First-principles data

DFT-PBEsol run on monoclinic SnCd5Se5Te (P2/m), at p = 3 GPa finished: mean atomic volume = 22.8 A^3/atom
PET-OMat-S (machine-learned potential) run on trigonal zinc antimonate (ZnSb2O6) (P-31m) finished: mean atomic volume = 12.2 A^3/atom [expt.: ZnSb2O6 (P42/mnm): volume = 11.19 Å³/atom (diffraction)]
MACE-MPA-0 (machine-learned potential) run on tetragonal IrMn (P4/mmm) finished: mean atomic volume = 13.7 A^3/atom [expt.: volume = 13.53 Å³/atom (diffraction)]
DFT-r2SCAN run on Pt2NiSi3 (R3m) finished: mean atomic volume = 15.4 A^3/atom
SevenNet-l3i5 (machine-learned potential) run on cubic Cu2MoO4 (Fd-3m) finished: mean atomic volume = 11.7 A^3/atom
SevenNet-0 (machine-learned potential) run on rhombohedral CsGeF3 (R3c) finished: mean atomic volume = 23.1 A^3/atom
DFT-HSE06 run on tetragonal MgZnHg2Te4 (I-42m), +1% biaxial strain parallel to (001) finished: mean atomic volume = 33.5 A^3/atom
DFT-r2SCAN run on hexagonal BaSn (P63/mmc) finished: mean atomic volume = 43.5 A^3/atom [expt.: BaSn (Cmcm): volume = 38.53 Å³/atom (diffraction)]
DFT-r2SCAN run on orthorhombic YZr2Ge4 (Immm) finished: mean atomic volume = 20.2 A^3/atom
SevenNet-l3i5 (machine-learned potential) run on orthorhombic LaTeO (Cmce), +1% biaxial strain parallel to (001) finished: mean atomic volume = 24.0 A^3/atom
DFT-PBEsol run on trigonal CsKGe2Sb2 (P3m1) finished: mean atomic volume = 33.2 A^3/atom
DFT-r2SCAN run on rhombohedral ordered Cs1.5K1.5P (R-3m) finished: mean atomic volume = 49.3 A^3/atom
DFT-PBEsol run on trigonal Ge3Si2C (P3m1), at p = 8 GPa finished: mean atomic volume = 16.8 A^3/atom
PET-MAD-S 1.6 (machine-learned potential) run on tetragonal Zn4SSe2Te (I-42m) finished: mean atomic volume = 23.2 A^3/atom
DFT-HSE06 run on monoclinic MgIn2Se2Te2 (C2), -2.4% biaxial strain parallel to (001) finished: mean atomic volume = 31.7 A^3/atom
DFT-r2SCAN run on orthorhombic La2Rh2SiGeN2 (Imma), at p = 7.5 GPa finished: mean atomic volume = 16.1 A^3/atom
PET-OMAD-S (machine-learned potential) run on SnGeS2 (R-3m) finished: mean atomic volume = 21.2 A^3/atom
r2SCAN+SOC run on trigonal Zr3Pt2NiGe3 (P3m1), +0.5% biaxial strain parallel to (11-20) finished: mean atomic volume = 18.8 A^3/atom
rMS-RPBEl run on LaZrN2 (P4/mmm) finished: mean atomic volume = 15.2 A^3/atom
BEEF-vdW run on KSnH (P21/m) finished: mean atomic volume = 29.5 A^3/atom
DFT-r2SCAN run on tetragonal Mg4Pd3In (P4/mmm), -2.4% [001] uniaxial strain finished: mean atomic volume = 17.0 A^3/atom
DFT-r2SCAN run on tetragonal Ta2Ir2Al (P4/mbm) finished: mean atomic volume = 16.9 A^3/atom
MACE-MPA-0 (machine-learned potential) run on monoclinic KP3O8 (C2/m) finished: mean atomic volume = 13.0 A^3/atom
rev-vdW-DF2 run on Al2SeS (P-6m2) finished: mean atomic volume = 23.4 A^3/atom
DFT-r2SCAN run on tetragonal PbSnTe2 (P4/mmm), -0.75% biaxial strain parallel to (001) finished: mean atomic volume = 33.2 A^3/atom
DFT-r2SCAN run on InGaAl4N2As4 (C2/m) finished: mean atomic volume = 15.4 A^3/atom
DFT-r2SCAN run on monoclinic Hf3ZrPd4Ge4 (Cm) finished: mean atomic volume = 17.5 A^3/atom
PET-OMat-S (machine-learned potential) run on cubic Zn2La (Fd-3m) finished: mean atomic volume = 21.3 A^3/atom [expt.: Zn2La (Imma): volume = 23.00 Å³/atom (diffraction)]
DFT-PBEsol run on tetragonal SrZnTi2N4 (P4mm) finished: mean atomic volume = 13.2 A^3/atom
DFT-PBEsol run on tetragonal UNi2Ge2 (I4/mmm), +1% biaxial strain parallel to (100) finished: mean atomic volume = 15.5 A^3/atom [expt.: unstrained UNi2Ge2 (I4/mmm): volume = 15.96 Å³/atom (diffraction)]
DFT-r2SCAN run on tetragonal TaPt6Pb (P4/mmm) finished: mean atomic volume = 16.5 A^3/atom
DFT (LDA) run on SnNi3S4 (P-43m) finished: mean atomic volume = 15.8 A^3/atom